First-principles data

a (0 1 0)-oriented Mn$_2$TiS$_4$ surface [C2/m] (thickness t = 4.9 Å) was studied in hybrid DFT (HSE06) (remark: doubtful: the result may owe much to the strain of another method's geometry), where its largest spin moment on one atom equals 4.205 μB.

Neutral Pt on the Cu site in PtAgCuAl$_9$ [P4mm] (calculated in a cell of 48 atoms) was studied in r²SCAN+SOC, where its density of states within about 0.4 eV of the Fermi level equals 0.279 states/eV per atom.

Within r²SCAN+D3(BJ), a (0 1 0)-oriented Sc$_3$As$_2$ surface [Pnma] (thickness t = 5.8 Å) (remark: doubtful: it includes the strain energy of another functional's geometry) is found to have a surface energy of 1.78 J/m2.

Within OFR2, a neutral H interstitial in La3Y5S8 [R-3m] (32-atom cell, from the pure elements) (remark: doubtful: it includes the strain energy of another functional's geometry) is found to have a formation energy of -0.17 eV.

NaHgF$_3$ [R3c] was studied in hybrid DFT (HSE06), where its formation energy equals -2.03 eV/atom.

Measurements on MgGeO3 (Pbca) find an optical gap of 5.68 eV (polycrystal, 295 K, diffuse reflectance). Within DD-r²SCANH, ilmenite-type MgGeO$_3$ [R$\bar{3}$] is found to have a calculated widest gap near the Fermi level of 7.696 eV and a calculated gap between filled and empty levels of 7.696 eV.

In the lab, PbSnS2 (Pnma) shows an optical gap of 1.05 eV. Within hybrid DFT (HSE06), PbSnS$_2$ [P3m1] is found to have a calculated widest gap near the Fermi level of 0.370 eV and a calculated gap between filled and empty levels of 0.370 eV.

The (110) surface of PtAu3 [Pmmm] (9.3 Å film) was studied in hybrid DFT (HSE06), where its calculated band gap equals 0.00 eV.